Simulation summary

r2SCAN+rVV10 run on Bi5Sb3S12 in R3, no. 146 finished: formation energy = -0.29 eV per atom
r2SCAN+rVV10 run on ordered MoTe1.25Se0.75 in Pm, no. 6 finished: formation energy = -0.39 eV per atom
DFT-r2SCAN run on YIr in Cmcm finished: formation energy = -0.80 eV per atom; vs experiment: YIr (Pm-3m): formation enthalpy -132 kJ/mol (powder, direct synthesis calorimetry at 1473 K)
DFT-HSE06 run on BeCdSe2 in I-42d, no. 122 finished: formation energy = -0.81 eV per atom
DFT-r2SCAN run on CuAlGeSe4 in I-4 finished: formation energy = -0.57 eV per atom
DFT-r2SCAN run on AgRhDy2 in Fm-3m, no. 225 finished: formation energy = -0.62 eV per atom
r2SCAN+rVV10 run on wurtzite ZnS finished: formation energy = -0.97 eV per atom; vs experiment: ZnS (sphalerite, F-43m): formation enthalpy -206 kJ/mol (298 K)
HSE06+D3 run on TeS2 in R-3m, no. 166 finished: formation energy = 0.14 eV per atom
r2SCAN+U run on TiNiSi2O7 in P1, no. 1 finished: formation energy = -2.80 eV per atom
DFT-r2SCAN run on GaZr2N in P6_3/mmc, no. 194 finished: formation energy = -1.27 eV per atom
HSE06+D3 run on AgZnAuSiTe4 in I-4 finished: formation energy = -0.16 eV per atom
DFT-HSE06 run on SiB2O5 in P2_1, no. 4 finished: formation energy = -2.58 eV per atom
DFT-r2SCAN run on Zn2PtPd in P4/mmm, no. 123 finished: formation energy = -0.62 eV per atom
r2SCAN+rVV10 run on AlTlSe3 in Cc, no. 9 finished: formation energy = -0.60 eV per atom
DFT-r2SCAN run on TiBe3O5 in P2_1, no. 4 finished: formation energy = -2.92 eV per atom
DFT-r2SCAN run on SnCo2Fe3 in P-3m1, no. 164 finished: formation energy = -0.03 eV per atom